PBEsol gives a P_Sb center in tetragonal Al2AsSb (space group P-4m2, no. 115) (sublattice concentration 1/8) an a-axis length of 4.156 angstrom, a c-axis length of 5.883 angstrom, a mean dopant-site bond length (CN = 4) of 2.402 angstrom and a volume change per atom of -2.299 %.
PBE predicts that rhombohedral GaAlSe3 (space group R3c, no. 161) has an a-axis length of 6.519 angstrom, a c-axis length of 17.63 angstrom, a D_calc of 5.123 g/cm3, a mean nearest-neighbour distance of 2.555 angstrom and an avg. distance from Al to its 6 NNs of 2.585 angstrom.
PBEsol predicts that monoclinic IrCu2Al3 (space group C2/m, no. 12) has an a-axis length of 4.197 angstrom, a lattice constant b of 12.52 angstrom and a c-axis length of 2.983 angstrom.
PBEsol gives Hf2NbN3 (space group Immm) an a-axis length of 3.151 angstrom, a lattice constant b of 4.440 angstrom and a c-axis length of 9.489 angstrom.
PBE predicts that monoclinic H4FeO2Cl2 (space group C2/m, no. 12) has an a-axis length of 7.956 angstrom, a lattice constant b of 8.401 angstrom and a c-axis length of 3.723 angstrom. Measurements on it find a = 7.352, b = 8.561, c = 3.637 Å (298 K, X-ray powder diffraction, on the paper's own axes).
PBEsol predicts that orthorhombic platinum monosilicide has an a-axis length of 5.573 angstrom, a lattice constant b of 3.609 angstrom, a c-axis length of 5.923 angstrom, a D_calc of 12.44 g/cm3, a mean nearest-neighbour distance of 2.420 angstrom and a min. internuclear distance of 2.420 angstrom. Measurements on it find a = 5.93 Å (oP8, on the paper's own axes) and a density of 12.4 g/cm³ (MnP type).
PBE gives Pb substituting for Ga in GaAlN2 (space group R3m) (1 in 7) an a-axis length of 3.203 angstrom, a c-axis length of 15.78 angstrom, a mean dopant-site bond length (CN = 4) of 2.265 angstrom and a volume change per atom of 4.302 %.
r2SCAN predicts that a N_C center (site 2 of 3) in trigonal Sn2Si4C3Ge3 (space group P3m1, no. 156) (doped with 11.1% nitrogen) has an a-axis length of 3.671 angstrom, a c-axis length of 18.10 angstrom, an avg. dopant–NN distance of 1.838 angstrom and a volume change per atom of 0.383 %.
PBEsol gives orthorhombic Mn2RuPtP2 (space group Pmn21, no. 31) an a-axis length of 3.631 angstrom, a lattice constant b of 6.098 angstrom, a c-axis length of 7.083 angstrom, a D_calc of 9.909 g/cm3, a mean nearest-neighbour distance of 2.321 angstrom and a min. internuclear distance of 2.262 angstrom.
PBEsol predicts that tetragonal CoRuCuAl (space group I-4m2, no. 119) has an a-axis length of 3.743 angstrom and a c-axis length of 6.968 angstrom.
rVV10 predicts that GeSb2STe3 (space group Cm) has an a-axis length of 7.353 angstrom, a lattice constant b of 4.247 angstrom, a c-axis length of 13.96 angstrom, a D_calc of 5.659 g/cm3, a mean nearest-neighbour distance of 2.953 angstrom and an avg. distance from Ge to its 3 NNs of 2.854 angstrom.
PBE predicts that V substituting for Ta in TiWTaC3 (space group I4mm) (1 in 5) has an a-axis length of 3.095 angstrom, a c-axis length of 13.16 angstrom, a mean dopant-site bond length (CN = 6) of 2.159 angstrom and a volume change per atom of -1.307 %.
PBEsol gives TeSe (space group C2) an a-axis length of 13.28 angstrom, a lattice constant b of 4.160 angstrom, a c-axis length of 7.238 angstrom and an angle β between the conventional lattice vectors a and c of 123.0 °.
PBE predicts that orthorhombic ZrTiSi2 (space group Pmn21, no. 31) (biaxially strained by -3% in the ordered crystal's own (001) plane) has an a-axis length of 3.616 angstrom, a lattice constant b of 6.568 angstrom and a c-axis length of 5.266 angstrom.
PBEsol gives orthorhombic Li2AgCl3 (space group Immm, no. 71) an a-axis length of 3.673 angstrom, a lattice constant b of 5.242 angstrom, a c-axis length of 11.19 angstrom, a D_calc of 3.516 g/cm3, a mean nearest-neighbour distance of 2.543 angstrom and a min. internuclear distance of 2.503 angstrom.
PBE+D3(BJ) predicts that monoclinic Hf2SnS3Se3 (space group Cm, no. 8) has an a-axis length of 19.16 angstrom, a lattice constant b of 3.692 angstrom, a c-axis length of 5.983 angstrom, a D_calc of 6.349 g/cm3, a mean nearest-neighbour distance of 2.589 angstrom and an angle β between the conventional lattice vectors a and c of 91.42 °.